Calculated properties

Pb3CdS4 (space group C2/m) | DFT-HSE06 | computed bandgap energy 1.4 eV
Sr4YSc7O16 (space group Pm) | DFT-HSE06 | computed bandgap energy 5.2 eV
Mo4CuAl3 (space group P3m1) | DFT-PBEsol | computed bandgap energy 0.0 eV
LiZn2ScSe4 (space group I-42m), at 0.5 gigapascals | vdW-DF3-opt2 | computed bandgap energy 2.0 eV
KRb2InCl6 (space group R-3) | TPSSh | computed bandgap energy 4.9 eV
ordered Mg0.5Zn0.5Se0.5Te0.5 (space group Cc) | DFT-HSE06 | computed bandgap energy 2.7 eV
NiCN2 (space group R-3m) | GW (G0W0@r2SCAN) | computed bandgap energy 2.9 eV
BeP (space group C2/m) | DFT-PBEsol (remark: doubtful: the gap is so narrow that the bands may be crossed or inverted) | computed bandgap energy 0.1 eV
NaLiH4O2BrI (space group Pm), at 2 gigapascals | DFT (LDA) | computed bandgap energy 4.0 eV
LaIr2B2N (space group I4/mmm), under uniaxial strain of -0.8% in the [001] direction | HSE03 | computed bandgap energy 0.0 eV
InGa3Al2P6 (space group P3m1) | DFT-HSE06 | computed bandgap energy 1.8 eV
ordered AlAs0.5P0.5 (space group R3m) | TASK | computed bandgap energy 2.3 eV
MgSiO3 (space group R32), at 4 gigapascals | evGW0@r2SCAN | computed bandgap energy 8.9 eV [experimental value: MgSiO3 (enstatite, Pbca) at ambient pressure: band gap 8.8 eV (300 K, normal-incidence specular reflectance)]
PbHgS2 (space group P3m1) | DFT-r2SCAN | computed bandgap energy 0.8 eV
YbMn2Sb2 (space group P-3m1) | LDA (VWN) (remark: not the ground state) | computed bandgap energy 0.0 eV [experimental value: band gap 0.4 eV (single crystal, thermal activation of resistance)]
ordered In0.2Ga0.4Al0.4Sb (space group I-4m2) | DFT-HSE06 | computed bandgap energy 1.0 eV
Pd5Al (space group C2/m), in the unit cell of Pd5Sn | r2SCAN-L | computed bandgap energy 0.0 eV
Zr3S5Se (space group Cm) | HSEsol | computed bandgap energy 1.4 eV
K2Mg3GeP4 (space group C222) | PBEsol+D3(BJ) | computed bandgap energy 0.8 eV
Na3TeF (space group Pm-3m), biaxial ε∥ = -0.8%, (001) plane | DFT (LDA) | computed bandgap energy 2.3 eV
K3Ta2BiO9 (space group P-3m1), biaxial ε∥ = +2.25%, (0001) plane | HISS | computed bandgap energy 3.8 eV
BaS2 (space group I4/mcm) | DFT-HSE06 | computed bandgap energy 2.2 eV [experimental value: BaS2 (C2/c): band gap 2.7 eV (film, 295 K, optical transmission)]
LiZrPtGa (space group F-43m) | evGW0@r2SCAN | computed bandgap energy 1.8 eV
Mg3ZnGa2Al3 (space group P-62m) | rev-vdW-DF2 | computed bandgap energy 0.0 eV
LiO (space group P42/mnm), at 5 gigapascals | DD-RSH-CAM | computed bandgap energy 8.9 eV [experimental value: LiO (P63/mmc) at ambient pressure: optical gap 3.0 eV (powder, 295 K, UV/Vis diffuse reflectance)]
ordered Cs0.75Rb0.25I (space group Cmmm) | DD-r2SCANH | computed bandgap energy 6.5 eV
SnGeC (space group F222) | DFT-PBEsol | computed bandgap energy 0.0 eV
ordered ZnS0.25Se0.5Te0.25 (space group Cm) | DFT-HSE06 | computed bandgap energy 2.0 eV
MgCu2SiSTe3 (space group Cm) | DFT-r2SCAN | computed bandgap energy 1.2 eV
AuCd (space group P4/mmm) | DFT-r2SCAN | computed bandgap energy 0.0 eV
ordered Nb2CSe0.5S0.5Te (space group Cm), biaxial ε∥ = +1%, (100) plane | vdW-DF-C09 | computed bandgap energy 0.0 eV
CdAl2Se4 (space group I-42m), in the unit cell of CuAl2Se4 | DFT-HSE06 | computed bandgap energy 2.9 eV [experimental value: unstrained CdAl2Se4 (I-4): band gap 3.08 eV (13 K, optical energy gap)]